- GaMg2AgSe4 (I-42m): WC hole mass (harmonic mean over directions) 0.382 m_e
- GeSi2C2Sn (P3m1): r²SCAN (remark: doubtful) Drude plasma energy (mean over directions) 2.496 eV, Drude plasma energy (in the basal plane) 2.768 eV, Drude plasma energy (along c) 1.837 eV
- RhZr2Mg (P4mm), at 6 gigapascals: HSE06 lowest optical phonon at the zone centre (negative if imaginary) 137.7 cm⁻¹
- BiYNa2Te4 (P2/m), -1% (100) biaxial strain: HSE06 calculated smallest direct gap 2.122 eV
- InCuAu4 (C2/m): r2SCAN+SOC density of states within about 0.2 eV of the Fermi level 0.297 states/eV per atom
- Ca4SrBa3Sb4 (Amm2): HSE06 energy of mixing from SrCaSb and BaCaSb in the I4/mmm structure 3.002 meV/atom
- Ag2SbAlS4 (I-4): PBEsol mean electron mass 0.69 m_e
- 2H-CdI2: rev-vdW-DF2 volume 36.1 Å³/atom; vs experiment: CdI2 (P3m1): volume = 35.47 Å³/atom (diffraction)
- Sn2ZnY (P4/nmm), -1% (001) biaxial strain: HSE06 (remark: without LO-TO splitting) top optical phonon 188 cm-1
- Co3Ru3TiTa (P4mm): PBEsol lowest optical phonon at the zone centre (negative if imaginary) 119.5 cm⁻¹, resistivity from phonons at 300 K (in the basal plane) 29.74 μΩ cm, resistivity from phonons at 300 K (along c) 47.64 μΩ cm, electron-phonon coupling constant λ 0.581, electrons' mean free path at 300 K 3.152 nm
- AgScSr2O4 (P4/mmm): TASK hole mass (harmonic mean over directions) 0.971 m_e
- PbLiSb (P4/nmm): mBEEF (remark: doubtful: the k-points may have missed a band edge, or a crossing of bands) calculated band gap 0.19 eV
- Sn2SiS2Se4 (P3m1), at 1 GPa: r2SCAN+D3(BJ) (remark: without LO-TO splitting) top optical phonon 457 cm-1
- L10 AlMn: r2SCAN+rVV10 net moment 1.34 μB/atom
- Ga2Ru (Fddd), +0.75% (001) biaxial strain: WC calculated smallest direct gap 0.965 eV
- InBPAs (Pmm2): PBEsol (remark: without LO-TO splitting) top optical phonon 602 cm-1